Simulation summary

| crystal | space group | case | measured | method | result |
|---|---|---|---|---|---|
| LiBF4 | No. 82 | - | - | G0W0 from r2SCAN (without spin-orbit coupling, for such light atoms) | theoretical G0W0+SOC direct band gap 14.55 eV; theoretical difference between the direct and fundamental band gaps (G0W0+SOC) 0.12 eV |
| CuAlO2 | Fd-3m | - | - | DFT-HSE06 | theoretical band gap 1.74 eV |
| CuGa3P2S2 | No. 31 | - | - | DFT-r2SCAN | theoretical band gap 0.95 eV |
| Na2Hg3PbBi4 | No. 123 | - | - | DFT-r2SCAN | cell volume per atom 28.8 Å³ per atom |
| CsLiMoSe4 | No. 82 | - | - | r2SCAN+rVV10 | cell volume per atom 30.4 Å³ per atom |
| YRu | No. 221 | - | - | DFT-r2SCAN | cell volume per atom 19.5 Å³ per atom |
| Mo5GaGe2 | No. 140 | - | - | DFT-r2SCAN | cell volume per atom 15.0 Å³ per atom |
| LiZr2N3 | No. 12 | gap: HSE06, wavelength: 589, thickness: 500 | - | HSE06, changed by as much as spin-orbit coupling changes PBE's | theoretical E_g (with SOC) 1.47 eV |
| BaMgGa | No. 129 | - | - | DFT-r2SCAN | mass per unit volume 4.18 g/cm³; formation energy with respect to competing phases -23 meV atom⁻¹; cohesive energy of the solid 2.57 eV/atom; Fermi-level density of states 0.69 per eV per atom |
| Sr2HgWO6 | No. 12 | - | - | DFT-r2SCAN | cell volume per atom 14.2 Å³ per atom |
| SrZn5 | No. 191 | - | - | DFT-r2SCAN | phonon-limited resistivity along the most conductive direction at room temperature 11.30 uOhm cm; ρ_max/ρ_min over crystal directions 1.63; phonon-limited resistivity at 77 K from the Ziman formula (r2SCAN) 2.90 uOhm cm; phonon-limited (1/ρ)(dρ/dT) at room temperature from r2SCAN 0.349 % per K; Drude relaxation time at room temperature (r2SCAN) 8.8 fs; r2SCAN plasma frequency 6.05 eV |
| Li3MgNCl2 | No. 160 | - | - | DFT-r2SCAN | formation energy from the elements -1.40 eV/atom |
| Sc2NBr2 | P-3m1 | - | - | r2SCAN+rVV10 | energy width ΔE of the transparent range above the lowest plasmon resonance 0.00 eV; hyperbolic bandwidth 0.74 eV; C* (CIE L*C*h) 14; perceptual lightness L* 47; a* (CIE 1976 L*a*b*) -2; colour coordinate b* -13 |
| (NO2F)(ClF5) | No. 36 | - | - | DFT-HSE06 | theoretical E_g^dir 5.29 eV |
| CoP2 | No. 14 | - | - | DFT-PBEsol | formation energy from the elements -0.68 eV/atom |
| CuBC4N4 | No. 215 | - | - | DD-r2SCANH with spin-orbit coupling | DD-r²SCANH E_g(min. direct) − E_g(fundamental) 0.14 eV |
| SiI3 | No. 148 | - | volume 40.90 Å³/atom (173 K, diffraction) | HSE06+D3 | cell volume per atom 38.9 Å³ per atom |
| GeF3 | No. 148 | - | - | a symmetry test for polarity (on r2SCAN's structure) | intrinsic coercive field 0.0 MV/cm |
| Ca3In2N4 | No. 58 | - | - | DFT-r2SCAN | cell volume per atom 15.4 Å³ per atom |
| Cu3Ge4As7 | C2 | - | - | PBEsol, Reuss's bound at 300 K | PBEsol Reuss bulk modulus K_R at room temperature 72.8 GPa |
| Li2PtN2 | No. 164 | - | - | r2SCAN+rVV10 | magnetization M 0.00 μB/atom |
| Nb6C7 | No. 164 | - | - | r2SCAN+rVV10 | mass per unit volume 7.27 g/cm³; formation energy with respect to competing phases 165 meV atom⁻¹; cohesive energy of the solid 7.73 eV/atom; Fermi-level density of states 0.38 per eV per atom |
| S3O8 | P1 | - | - | r2SCAN+rVV10 | cell volume per atom 14.7 Å³ per atom |
| In2PSBr | No. 156 | - | - | DFT-HSE06 | theoretical band gap 1.24 eV |